## 1T-titanium disulphide
r2SCAN+rVV10 results
theoretical least direct gap: 0.61 eV

## Zn3BeSe4 in I-42m
r2SCAN results
theoretical least direct gap: 2.47 eV

## Mo0.119Cr0.881Si2 in P6222, random alloy
HSE06 results
theoretical least direct gap: 1.53 eV
theoretical gap bowing: 0.09 eV

## In4Ba5Te4S7 in Imm2, No. 44
r2SCAN+rVV10 results
theoretical least direct gap: 1.66 eV
theoretical band gap with spin-orbit coupling: 1.60 eV
measured: band gap 2.13 eV (optical absorption edge)

## barium bromosilicate (Ba5SiO4Br6) in C2/c, No. 15
r2SCAN+rVV10 results
theoretical least direct gap: 5.08 eV

## tetragonal cupric chromite in I41/amd, No. 141
r2SCAN results
theoretical least direct gap: 0.41 eV

## alpha-technetium(III) chloride
r2SCAN+rVV10 results
theoretical least direct gap: 1.00 eV

## sodium silver cerium chloride (NaAg2CeCl8) in P2/m, No. 10
r2SCAN+rVV10 results
theoretical least direct gap: 0.28 eV

## MnS2 in R-3m
r2SCAN+rVV10 results
theoretical least direct gap: 0.74 eV

## Bi3SbS6 in P21/m, No. 11
r2SCAN+rVV10 results
theoretical least direct gap: 1.31 eV
theoretical band gap with spin-orbit coupling: 0.90 eV

## BaNi2(AsO4)2 in R-3
r2SCAN+U results
theoretical least direct gap: 3.79 eV

## platinum titanium telluride (PtTiTe2) in P21/c, No. 14
r2SCAN+rVV10 results
theoretical least direct gap: 0.35 eV
theoretical band gap with spin-orbit coupling: 0.22 eV

## manganese scandium selenide (MnSc2Se4) in Fd-3m, No. 227
r2SCAN results
theoretical least direct gap: 1.29 eV

## TlBeSbCl6 in P3
r2SCAN+rVV10 results
theoretical least direct gap: 4.11 eV
theoretical band gap with spin-orbit coupling: 3.86 eV

## Fe2O5P in C2/c, No. 15
r2SCAN+U results
theoretical least direct gap: 0.60 eV

## SnGaI2Br in Cmcm, No. 63
r2SCAN+rVV10 results
theoretical least direct gap: 2.04 eV
theoretical band gap with spin-orbit coupling: 1.80 eV